Be$_{16}$Cu$_4$Pt$_3$Ge (R3m) by DFT-r2SCAN → bulk modulus 164 GPa
TiGe3O6 (R3) by DFT-r2SCAN → volume 14.3 Å³ per atom
TiCu$_4$S$_4$ (I$\bar{4}$2m) by DFT-HSE06 → energy of formation -0.76 eV per atom
HfScMgRb$_3$O$_6$ (P$\bar{6}$c2) by DFT-HSE06 → calculated band gap 5.39 eV
NiMo2O7 (P-1) by r2SCAN+U+rVV10 → volume 11.2 Å³ per atom
Zr$_5$InB$_8$Bi (P3m1) by r2SCAN+rVV10 → volume 13.2 Å³ per atom
tribarium silicate (I4/mcm), face: (0 0 1) by r2SCAN, with faces that a learned potential relaxed and DFT didn't → formation energy of a 5 nm particle, from slabs that a learned potential relaxed and DFT didn't -3.030 eV per atom
Mo$_3$NbO$_{11}$ (R3m) by DFT-r2SCAN → calculated band gap 0.00 eV
BeV2O6 (C2) by r2SCAN+U → density 2.74 g/cm³, energy above competing phases 0 meV/atom
UScC2 (R-3m) by DFT-r2SCAN → largest atomic moment 0.82 μB, magnetisation 0.00 T, size of the spin polarisation at Fermi level 0.00 %, lead of parallel spins over the best other order -8 meV per magnetic atom
CaCs$_2$H$_2$Cl$_2$ (I4/mmm) by r2SCAN+rVV10 → net moment 0.00 μB per atom
francium oxide (R$\bar{3}$m) by r2SCAN with spin-orbit coupling → share of Rashba's pattern in the conduction edge's spins in r2SCAN 0.00 %, valley splitting of the valence edge in r2SCAN 0.000 meV
Zn$_3$Be$_9$As$_4$Te$_6$ (C222), gap: HSE06, wavelength: 589, thickness: 500 by r2SCAN with independent particles and HSE06's gap, at long wavelengths → long-wave refractive index by independent particles 2.91, long-wave birefringence by independent particles 0.032
TiTm$_2$O$_5$ (Pnma) by DFT-r2SCAN → shear modulus 77 GPa, Young's modulus 200 GPa
(111) triiron tetraselenide surface (Fd$\bar{3}$m), sites: 2 by RPA, on RPBE's structures → adsorption energy of H in the RPA 0.11 eV
WZn$_2$MgO$_6$ (R3) by DFT-r2SCAN → energy of formation -2.19 eV per atom
TaKSe$_2$ (P6$_3$/mmc), elements: metals by r2SCAN+rVV10 → energy of the cheapest swap of two unlike atoms 6.81 eV
(01$\bar{1}$3) α-tantalum hemicarbide surface by DFT-r2SCAN → work function 4.07 eV
Ti$_9$Si$_5$Te$_2$ (P4$_2$/mcm) by DFT-r2SCAN → energy of formation -0.54 eV per atom
Rh$_2$SrB$_2$ (Fddd) by DFT-r2SCAN → energy of formation -0.65 eV per atom
strontium orthoborate (R$\bar{3}$c) by DFT-r2SCAN → volume 13.5 Å³ per atom [experiment: volume 13.48 Å³/atom (diffraction)]
Bi$_2$Mn$_2$Ba (I4/mmm) by r2SCAN+rVV10 → energy of formation -0.54 eV per atom
MoSn$_3$Te$_3$O$_2$F$_{16}$ (C2) by DD-r2SCANH with spin-orbit coupling → calculated band gap 3.66 eV
Rb2Ti2O5 (C2/m) by DFT-r2SCAN → volume 16.6 Å³ per atom
InRuSi$_2$P$_5$ (P1) by DFT-r2SCAN → net moment 0.00 μB per atom
(100) SnSrSe$_2$ surface (Fd$\bar{3}$m) by r2SCAN+rVV10 → ionization potential 4.20 eV
Ta$_6$Yb$_4$C$_9$ (P2/m), helium interstitial defect ($\mathrm{He_{i}}$) by DFT-r2SCAN → binding energy of one added He atom -1.24 eV, volume that one added He atom takes up 3.2 Å³, change of the cell's net moment with one He atom added 0.17 μB
K2Cd3Te4 (P-3m1) by r2SCAN+rVV10 → density 4.91 g/cm³, energy above competing phases 17 meV/atom, cohesive energy 2.55 eV/atom [experiment: K2Cd3Te4 (orthorhombic): density 4.93 g/cm³ (193 K, calculated from X-ray cell)]
(201) AlMg$_2$CaSrLiN$_4$ surface (P2$_1$/m) by DFT-r2SCAN → surface energy 1.14 J/m²
ordered Sc$_{0.125}$Al$_{0.875}$N (Cm) by r2SCAN+rVV10 → density 3.32 g/cm³, energy above competing phases 88 meV/atom, cohesive energy 5.96 eV/atom
(011) MnP-type nickel monosilicide surface (Pnma) by DFT-r2SCAN (remark: on (011), with the saddle 0.33 eV below the gas) → barrier to splitting gaseous H2S in r2SCAN 0.00 eV
Bi2B3Br3 (P1), (011) surface by r2SCAN+rVV10 → surface energy 0.13 J/m²